Calculated properties

GGA-PBE run on hexagonal Cu6PtCo (P-6m2, no. 187), -1.5% biaxial strain in the (0001) plane finished: calculated bandgap energy = 0.00 eV
LDA run on orthorhombic SbB2As3 (Cmc2_1, no. 36), at 16 GPa finished: calculated bandgap energy = 0.00 eV
PBE0@PBE run on SnGeO2 (P4/nmm) finished: calculated bandgap energy = 1.54 eV
PBE0@PBE run on Mg2SnGeO4 (Cm), -3% uniaxial strain along [100] finished: calculated bandgap energy = 3.54 eV
GGA-PBEsol run on hexagonal Ir3LaGe2 (P6/mmm, no. 191), +3% uniaxial strain along [1-100] finished: calculated bandgap energy = 0.00 eV
GGA-PBE run on cubic Hf2SrBaO6 (Fm-3m, no. 225), -3.6% biaxial strain in the (001) plane finished: calculated bandgap energy = 3.57 eV
GGA-PBE run on Ga3PAs2 (Cm), +2% uniaxial strain along [010], other dimensions held finished: calculated bandgap energy = 0.38 eV
PW91 run on orthorhombic TaCu3As2I2 (Cmm2, no. 35), +1.5% biaxial strain in the (010) plane, other dimensions held finished: calculated bandgap energy = 0.44 eV
vdW-DF-cx run on Ag2PbO2 (C2/c), +3% biaxial strain in the (001) plane finished: calculated bandgap energy = 1.00 eV
PBE+D3(BJ) run on trigonal MoReS4 (P-3m1, no. 164) finished: calculated bandgap energy = 0.00 eV
GGA-PBEsol run on SiSn (P63mc) (remark: doubtful: the gap is so narrow that the bands may be crossed or inverted) finished: calculated bandgap energy = 0.12 eV
WC run on monoclinic Al2CaC2 (P2/m, no. 10) finished: calculated bandgap energy = 0.00 eV
HSE run on hexagonal MoBi2N2O2 (P-6m2, no. 187), at 2.5 GPa finished: calculated bandgap energy = 0.00 eV
GGA-PBEsol run on SnGeSeTe, sheet finished: calculated bandgap energy = 0.66 eV
rev-vdW-DF2 run on zinc-blende indium monoantimonide, +2.4% uniaxial strain along [111] finished: calculated bandgap energy = 0.00 eV [experiment: unstrained InSb (zincblende, F-43m): band gap 0.17 eV (300 K)]
revPBE run on monoclinic Ni3PtSi4 (Pm, no. 6), -1% biaxial strain in the (001) plane finished: calculated bandgap energy = 0.00 eV
GW (G0W0@PBE) run on monoclinic B4N3P (Cm, no. 8), +1.5% biaxial strain in the (001) plane finished: calculated bandgap energy = 2.63 eV
GW (G0W0@LDA) run on tetragonal hafnium zirconate (P-4m2, no. 115), -1% biaxial strain in the (001) plane finished: calculated bandgap energy = 6.16 eV
LDA run on Ge2SSe (Pmn21), -1.5% uniaxial strain along [100], other dimensions held finished: calculated bandgap energy = 0.53 eV [experiment: unstrained Ge2SSe (alloy, Pnma): band gap 1.28 eV (optical absorption)]
B3LYP run on monoclinic Ge3Si5 (Pm, no. 6) finished: calculated bandgap energy = 1.77 eV
GGA-PBEsol run on InGaN2 (P-4m2) (remark: doubtful: the gap is so narrow that the bands may be crossed or inverted) finished: calculated bandgap energy = 0.13 eV [experiment: In0.5Ga0.5N (alloy, wurtzite, P63mc): band gap 1.75 eV (film, 295 K, optical absorption)]
HSE06@PBE run on SnGe3Br8 (P-6m2) finished: calculated bandgap energy = 2.32 eV
GFN1-xTB (tight binding) run on orthorhombic SiGe (Pmma, no. 51), -3% biaxial strain in the (100) plane, other dimensions held finished: calculated bandgap energy = 0.00 eV [experiment: Si0.5Ge0.5 (alloy, amorphous): optical gap 1.45 eV (film, hydrogenated a-Si,Ge:H, about 50 at.% Ge, glow discharge, Tauc plot)]
GW (G0W0@PBEsol) run on trigonal AlScP2 (P3m1, no. 156), at 4 GPa finished: calculated bandgap energy = 2.47 eV
HSEsol run on TiSiN2O (Cc), +1% uniaxial strain along [001] finished: calculated bandgap energy = 3.75 eV
r²SCAN run on monoclinic Mo7WN8 (P2/m, no. 10), +1% uniaxial strain along [100] finished: calculated bandgap energy = 0.00 eV
HSE06@PBE run on BiSbTe3, sheet finished: calculated bandgap energy = 1.18 eV
SCAN run on rhombohedral MnCdSeTe (R3m, no. 160), +1% uniaxial strain along [0001] (remark: not the ground state) finished: calculated bandgap energy = 0.71 eV
HSE run on monoclinic GeSi7 (Pm, no. 6) finished: calculated bandgap energy = 0.89 eV
GGA-PBE run on rhombohedral AlGaO3 (R3, no. 146), +3% biaxial strain in the (0001) plane, other dimensions held finished: calculated bandgap energy = 3.29 eV [experiment: AlGaO3 (alloy, R-3c): band gap 6.45 eV (film, XPS energy-loss onset)]
GGA-PBE run on cubic Cu3Ti4YO12 (Im-3, no. 204), +1.6% uniaxial strain along [111], other dimensions held finished: calculated bandgap energy = 0.00 eV
r2SCAN+rVV10 run on orthorhombic GaBNP (Pmm2, no. 25) (remark: doubtful: the gap is so narrow that the bands may be crossed or inverted) finished: calculated bandgap energy = 0.06 eV